With DFT-PBE, we obtain for FeCoAl2As2 (space group #166) (-1% isotropic strain within the (11-20) plane) a unit cell dimension c of 20.89 Å, a volumetric mass density of 5.923 g cm⁻³, a mean nearest-neighbour (NN) spacing of 2.404 Å, a shortest center-to-vertex distance in the Co coordination polyhedron of 2.385 Å, a longest Co bond length in the first coordination shell of 2.413 Å and a lattice strain Δd/d_0 of the (11-20) planes of 0.976 %. Calculations on Fe2PtNi9 (space group #123) (+2% strain applied along the [100] axis) with DFT-PBE yield a unit cell dimension c of 10.64 Å, a volumetric mass density of 10.01 g cm⁻³, a mean nearest-neighbour (NN) spacing of 2.485 Å, a shortest center-to-vertex distance in the Pt coordination polyhedron of 2.552 Å, a longest Pt bond length in the first coordination shell of 2.612 Å and a mean transverse normal strain of -0.698 %. Calculations on Na2Pt (space group P63/mmc) (+0.5% biaxial strain in the (10-10) plane) with DFT-PBE yield a unit cell dimension c of 6.165 Å, a volumetric mass density of 6.140 g cm⁻³, a mean nearest-neighbour (NN) spacing of 2.927 Å, a shortest center-to-vertex distance in the Pt coordination polyhedron of 2.849 Å, a longest Pt bond length in the first coordination shell of 3.255 Å and a lattice strain Δd/d_0 of the (10-10) planes of -0.416 %. As measured, unstrained Cr2O3 (R-3c) has a = 4.96, c = 13.587 Å (powder, 293 K). As measured, unstrained Cr2O3 (eskolaite, R-3c) has a density of 5.22 g/cm³. With DFT-r2SCAN, we obtain for alpha-chromium sesquioxide (-1% isotropic strain within the (10-10) plane) a unit cell dimension c of 13.53 Å, a volumetric mass density of 5.268 g cm⁻³, a mean nearest-neighbour (NN) spacing of 1.955 Å, a shortest center-to-vertex distance in the O coordination polyhedron of 1.953 Å, a longest O bond length in the first coordination shell of 2.016 Å and a lattice strain Δd/d_0 of the (10-10) planes of 0.971 %. With DFT-PBE, we obtain for ordered In0.5Ga0.5P0.5As0.5 (space group #160) (+0.75% strain applied along the [11-20] axis) a unit cell dimension c of 20.25 Å, a volumetric mass density of 4.786 g cm⁻³, a mean nearest-neighbour (NN) spacing of 2.461 Å, a shortest center-to-vertex distance in the In coordination polyhedron of 2.556 Å, a longest In bond length in the first coordination shell of 2.672 Å and a mean transverse normal strain of -0.183 %. With DFT-r2SCAN, we obtain for Zr5Al2C3 (space group R-3m) (+1.5% uniaxial strain along [11-20]) a unit cell dimension c of 51.61 Å, a volumetric mass density of 5.425 g cm⁻³, a mean nearest-neighbour (NN) spacing of 2.438 Å, a shortest center-to-vertex distance in the Zr coordination polyhedron of 2.252 Å, a longest Zr bond length in the first coordination shell of 2.402 Å and a mean transverse normal strain of -0.297 %. Calculations on ordered NiAs0.5Sb0.5 (space group #187) (+1.5% strain applied along the [11-20] axis) with DFT-PBEsol yield a unit cell dimension c of 5.000 Å, a volumetric mass density of 8.434 g cm⁻³, a mean nearest-neighbour (NN) spacing of 2.452 Å, a shortest center-to-vertex distance in the As coordination polyhedron of 2.480 Å, a longest As bond length in the first coordination shell of 2.494 Å and a mean transverse normal strain of -0.511 %. Calculations on Ta2NbN3 (space group #174) (+1% isotropic strain within the (10-10) plane) with DFT-PBEsol yield a unit cell dimension c of 2.925 Å, a volumetric mass density of 12.07 g cm⁻³, a mean nearest-neighbour (NN) spacing of 2.078 Å, a shortest center-to-vertex distance in the N coordination polyhedron of 2.031 Å, a longest N bond length in the first coordination shell of 2.183 Å and a lattice strain Δd/d_0 of the (10-10) planes of -0.715 %. Experiment gives unstrained Ag (2H, P63/mmc) c = 4.8 Å. Experiment gives unstrained Ag (phase not stated) a density of 10.5 g/cm³ (293 K, cubic). Calculations on hcp metallic silver (space group #194) (+1.2% isotropic strain within the (10-10) plane) with DFT-PBEsol yield a unit cell dimension c of 4.736 Å, a volumetric mass density of 10.62 g cm⁻³, a mean nearest-neighbour (NN) spacing of 2.851 Å, a shortest center-to-vertex distance in the Ag coordination polyhedron of 2.851 Å, a longest Ag bond length in the first coordination shell of 2.905 Å and a lattice strain Δd/d_0 of the (10-10) planes of -1.336 %. With DFT-r2SCAN, we obtain for InGa2AsSb2 (space group I-4m2) (+1% uniaxial strain along [100]) a unit cell dimension c of 18.35 Å, a volumetric mass density of 5.487 g cm⁻³, a mean nearest-neighbour (NN) spacing of 2.620 Å, a shortest center-to-vertex distance in the In coordination polyhedron of 2.785 Å and a longest In bond length in the first coordination shell of 2.789 Å. In experiments on LiPtF6 (R-3), a = 5.027, c = 13.656 Å (299 K, synchrotron powder XRD). With DFT-PBE, we obtain for LiPtF6 (space group #148) a unit cell dimension c of 13.68 Å, a volumetric mass density of 4.958 g cm⁻³, a mean nearest-neighbour (NN) spacing of 1.938 Å, a shortest center-to-vertex distance in the Li coordination polyhedron of 2.046 Å and a longest Li bond length in the first coordination shell of 2.046 Å. Calculations on Ba2TiNbO6 (space group #123) with DFT-PBEsol (remark: doubtful) yield a unit cell dimension c of 8.040 Å. Calculations on ordered Sc0.5Al0.5N (space group #123) (-1.2% isotropic strain within the (100) plane) with DFT-PBEsol yield a unit cell dimension c of 4.263 Å, a volumetric mass density of 4.251 g cm⁻³, a mean nearest-neighbour (NN) spacing of 2.132 Å, a shortest center-to-vertex distance in the Al coordination polyhedron of 2.132 Å, a longest Al bond length in the first coordination shell of 2.140 Å and a lattice strain Δd/d_0 of the (100) planes of 0.513 %. With DFT-PBEsol, we obtain for TaSiC2 (space group #160) (remark: doubtful) a unit cell dimension c of 16.57 Å. Calculations on Eu2OTe (space group R-3m) (+1.6% uniaxial strain along [11-20]) with DFT-PBE yield a unit cell dimension c of 20.76 Å, a volumetric mass density of 7.677 g cm⁻³, a mean nearest-neighbour (NN) spacing of 2.747 Å, a shortest center-to-vertex distance in the O coordination polyhedron of 2.612 Å, a longest O bond length in the first coordination shell of 2.700 Å and a mean transverse normal strain of -0.540 %. Calculations on Cu2AsBr (space group #160) with DFT (LDA) (remark: doubtful) yield a unit cell dimension c of 21.34 Å. Calculations on Cu2CdSnO4 (space group P312) (+3% biaxial strain in the (10-10) plane) with DFT-PBEsol yield a unit cell dimension c of 11.94 Å, a volumetric mass density of 6.161 g cm⁻³, a mean nearest-neighbour (NN) spacing of 1.935 Å, a shortest center-to-vertex distance in the O coordination polyhedron of 1.816 Å, a longest O bond length in the first coordination shell of 1.897 Å and a lattice strain Δd/d_0 of the (10-10) planes of -3.009 %. Calculations on ordered In0.5Al0.5P0.5Sb0.5 (space group #156) (-1% isotropic strain within the (10-10) plane) with DFT-PBE yield a unit cell dimension c of 7.064 Å, a volumetric mass density of 4.428 g cm⁻³, a mean nearest-neighbour (NN) spacing of 2.569 Å, a shortest center-to-vertex distance in the P coordination polyhedron of 2.518 Å, a longest P bond length in the first coordination shell of 2.568 Å and a lattice strain Δd/d_0 of the (10-10) planes of 0.782 %. Calculations on AuBiS2 (space group P3m1) (at 6 GPa) with DFT-PBEsol (remark: doubtful) yield a unit cell dimension c of 6.506 Å and an Au-site bond length averaged over the 4 nearest neighbours of 2.494 Å. In the lab, unstrained SiC (2H wurtzite, P63mc) shows a density of 3.2 g/cm³ (single crystal, X-ray density, X-ray diffraction). In the lab, unstrained SiC (2H, P63mc) shows a = 3.076, c = 5.058 Å. Calculations on wurtzite carborundum (-1.5% isotropic strain within the (10-10) plane) with DFT-PBEsol yield a unit cell dimension c of 4.975 Å, a volumetric mass density of 3.296 g cm⁻³, a mean nearest-neighbour (NN) spacing of 1.868 Å, a shortest center-to-vertex distance in the Si coordination polyhedron of 1.868 Å, a longest Si bond length in the first coordination shell of 1.878 Å and a lattice strain Δd/d_0 of the (10-10) planes of 0.522 %. Calculations on InAlO3 (space group #155) (-1% isotropic strain within the (10-10) plane) with DFT-PBEsol yield a unit cell dimension c of 13.45 Å, a volumetric mass density of 6.048 g cm⁻³, a mean nearest-neighbour (NN) spacing of 1.958 Å, a shortest center-to-vertex distance in the In coordination polyhedron of 2.059 Å, a longest In bond length in the first coordination shell of 2.295 Å and a lattice strain Δd/d_0 of the (10-10) planes of 0.871 %. With DFT-PBEsol, we obtain for Cu6InAuS4 (space group #148) (-1.5% isotropic strain within the (10-10) plane) a unit cell dimension c of 20.02 Å. Calculations on 2H delafossite AuAlO2 (-1% isotropic strain within the (0001) plane) with DFT-PBEsol (remark: doubtful) yield a unit cell dimension c of 12.33 Å. With DFT-r2SCAN, we obtain for LaYCu2Sb4 (space group #99) (+1.2% strain applied along the [100] axis) a unit cell dimension c of 10.24 Å, a volumetric mass density of 7.254 g cm⁻³, a mean nearest-neighbour (NN) spacing of 2.902 Å, a shortest center-to-vertex distance in the Y coordination polyhedron of 3.210 Å, a longest Y bond length in the first coordination shell of 3.307 Å and a mean transverse normal strain of -0.407 %. Calculations on Au5Sb (space group R32) with DFT-PBE (remark: doubtful) yield a unit cell dimension c of 14.20 Å. With rev-vdW-DF2, we obtain for B2NSb (space group #187) (remark: doubtful) a unit cell dimension c of 6.295 Å. With DFT-PBE, we obtain for ordered Hf0.5Zr0.5GeO4 (space group #82) (+2% isotropic strain within the (100) plane) a unit cell dimension c of 10.86 Å, a volumetric mass density of 6.883 g cm⁻³, a mean nearest-neighbour (NN) spacing of 1.859 Å, a shortest center-to-vertex distance in the O coordination polyhedron of 1.800 Å, a longest O bond length in the first coordination shell of 1.806 Å and a lattice strain Δd/d_0 of the (100) planes of -1.480 %. Calculations on Bi2Se (space group P-3m1) (+1% biaxial strain in the (10-10) plane) with DFT-r2SCAN yield a unit cell dimension c of 24.69 Å, a volumetric mass density of 8.587 g cm⁻³, a mean nearest-neighbour (NN) spacing of 3.010 Å, a shortest center-to-vertex distance in the Se coordination polyhedron of 2.937 Å, a longest Se bond length in the first coordination shell of 3.372 Å and a lattice strain Δd/d_0 of the (10-10) planes of -0.893 %. Experiment gives unstrained CoTiO3 (R-3) a density of 4.987 g/cm³. Experiment gives unstrained CoTiO3 (ilmenite type, R-3) a = 5.066, c = 13.918 Å (298 K, X-ray diffraction). With DFT-PBE, we obtain for CoTiO3 (space group R-3) (+1.5% biaxial strain in the (10-10) plane) a unit cell dimension c of 14.21 Å, a volumetric mass density of 4.884 g cm⁻³, a mean nearest-neighbour (NN) spacing of 1.916 Å, a shortest center-to-vertex distance in the Ti coordination polyhedron of 1.877 Å, a longest Ti bond length in the first coordination shell of 2.137 Å and a lattice strain Δd/d_0 of the (10-10) planes of -1.356 %. With rev-vdW-DF2, we obtain for ordered CrSe0.5Te0.5 (space group #99) (+0.8% strain applied along the [100] axis) a unit cell dimension c of 6.400 Å, a volumetric mass density of 6.383 g cm⁻³, a mean nearest-neighbour (NN) spacing of 2.471 Å, a shortest center-to-vertex distance in the Cr coordination polyhedron of 2.426 Å, a longest Cr bond length in the first coordination shell of 2.604 Å and a mean transverse normal strain of -0.392 %. With rev-vdW-DF2, we obtain for Y2AuAlTe5 (space group #156) (+1.6% isotropic strain within the (10-10) plane) a unit cell dimension c of 17.37 Å, a volumetric mass density of 6.322 g cm⁻³, a mean nearest-neighbour (NN) spacing of 2.886 Å, a shortest center-to-vertex distance in the Y coordination polyhedron of 2.947 Å, a longest Y bond length in the first coordination shell of 3.244 Å and a lattice strain Δd/d_0 of the (10-10) planes of -0.973 %. Calculations on ordered ZrS0.4Se1.6 (space group #164) with PBE+D3(BJ) (remark: doubtful) yield a unit cell dimension c of 29.79 Å.